First-principles data

| compound | symmetry | theory | volume [Å³ per atom] | expt. |
|---|---|---|---|---|
| Ba3N8O8Si8Sr | P1 | r2SCAN | 14 | volume 13.40 Å³/atom (300 K, diffraction) |
| Bi2ILuO4 | P4/mmm | r2SCAN | 18 | volume 17.89 Å³/atom (diffraction) |
| Ba3Fe3Se7 | P63mc | r²SCAN+rVV10 | 29 | volume 28.92 Å³/atom (diffraction) |
| Sc2Ge2O7 | Fd-3m | r2SCAN | 10 | - |
| Ba3O4Zn | R-3c | r2SCAN | 19 | - |
| AuGeInS3 | Cmcm | r2SCAN | 22 | - |
| Li2CrCl4 | C2/c | r²SCAN+U | 21 | volume 20.39 Å³/atom (diffraction) |
| neodymium oxysulphide | P-3m1 | r2SCAN | 19 | volume 18.31 Å³/atom (diffraction) |
| Cd5SSe4 | P3m1 | r²SCAN+rVV10 | 28 | - |
| KFe2Se3 | Cmcm | r2SCAN | 26 | - |
| Pr2Ru3Ge5 | P4/mnc | r2SCAN | 18 | volume 17.77 Å³/atom (298 K, diffraction) |
| CoCuO7P2 | P1 | r²SCAN+U | 11 | volume 10.79 Å³/atom (293 K, diffraction) |
| As2HgSn | I-42d | r²SCAN+rVV10 | 28 | - |
| H6MgSr2 | P-3m1 | r2SCAN | 12 | - |
| silver aluminum disulfide | P3m1 | r2SCAN | 18 | volume 18.14 Å³/atom (diffraction) |
| gallium orthoniobate | C2/m | r2SCAN | 12 | GaNbO4 (C2): volume 12.59 Å³/atom (diffraction) |
| Ba6S14Zn6Zr | I4/mcm | r²SCAN+rVV10 | 24 | - |
| digallium trisulfide | I41md | r²SCAN+rVV10 | 24 | Ga2S3 (Cc): volume 21.34 Å³/atom (294 K, diffraction) |
| F6NaRb2Rh | Fm-3m | r2SCAN | 15 | volume 15.31 Å³/atom (diffraction) |
| delafossite CoPdO2 | R-3m | r2SCAN | 10 | - |
| BeP2Sn | I-42d | r2SCAN | 20 | - |
| shandite Co3S2Sn2 | - | r2SCAN | 15 | volume 15.54 Å³/atom (diffraction) |
| t-aluminum trifluoride | - | r2SCAN | 12 | volume 11.63 Å³/atom (diffraction) |
| vanadium(IV) oxide | I4/m | r²SCAN+U | 12 | VO2 (P21/c): volume 9.79 Å³/atom (diffraction) |